* Li2GaBS4 in No. 82: HISS calculated smallest direct gap 4.419 eV
* ordered Cd0.5Zn0.5Se in No. 160, (0001)-plane biaxial strain: +2%, cell clamped out of plane: HSE calculated smallest direct gap 1.622 eV, energy relative to the unstrained cell 7.009 meV/atom, mean in-plane stress, positive in tension 2.309 GPa; vs observed: unstrained Cd0.5Zn0.5Se (alloy, F-43m): band gap 2.1 eV (experimental value quoted from Adachi's 2009 compilation)